DFT results

formula	space group	case	functional	result	experimental value
Lu₂RuIr	No. 225	-	r2SCAN meta-GGA	density of states within about 0.2 eV of the Fermi level 0.405 states/eV per atom; mean Fermi velocity 8.566 10⁵ m/s; Poisson's ratio (Hill average) 0.293; longitudinal speed of sound in a polycrystal 4.100 km/s; transverse speed of sound in a polycrystal 2.219 km/s; elastic Debye temperature 279.7 K	-
Ca₂N₂I	No. 15	-	HSE06 hybrid DFT	density of states within about 0.2 eV of the Fermi level 0.151 states/eV per atom	-
Mg₃Y₃Au₂Cu	No. 189	-1.2% (11-20) biaxial strain	BEEF-vdW	density of states within about 0.2 eV of the Fermi level 0.767 states/eV per atom	-
cubic LaFeO₃	-	-	DFT (PBEsol)	density of states within about 0.2 eV of the Fermi level 0.481 states/eV per atom; spin polarisation near the Fermi level -62.70 %; largest spin moment on one atom 2.247 μB	LaFeO3 (orthorhombic perovskite, Pnma): ordered moment 4.6 μB (for Fe)
Ti2CrRh	P4/mmm	-	mTASK	density of states within about 0.2 eV of the Fermi level 0.687 states/eV per atom; mean Fermi velocity 3.531 10⁵ m/s	-
UCuSn	No. 194	+2% (0001) biaxial strain	HSE06 hybrid DFT	density of states within about 0.2 eV of the Fermi level 0.511 states/eV per atom; spin polarisation near the Fermi level 5.71 %; largest spin moment on one atom 2.391 μB	-
TaPCl	No. 8	+1% (001) biaxial strain	r2SCAN meta-GGA	density of states within about 0.2 eV of the Fermi level 0.254 states/eV per atom	-
ordered SnS₀.₅Se₀.₅	No. 115	-	r2SCAN meta-GGA	density of states within about 0.2 eV of the Fermi level 0.558 states/eV per atom; mean Fermi velocity 5.090 10⁵ m/s	-
Y₅LiIn₄	No. 123	-	DFT (PBEsol)	density of states within about 0.2 eV of the Fermi level 0.675 states/eV per atom	-
Ru₃Pt₂NiAl₂	No. 123	-	DFT (PBEsol)	density of states within about 0.2 eV of the Fermi level 0.926 states/eV per atom	-
Mn₇Ga	No. 139	-	AM05+SOC	density of states within about 0.2 eV of the Fermi level 1.392 states/eV per atom; largest spin moment on one atom 2.338 μB; largest orbital moment on one atom, in size 0.006 μB	-
RhCu6Pt	P-6m2	-	rVV10	density of states within about 0.2 eV of the Fermi level 0.574 states/eV per atom	-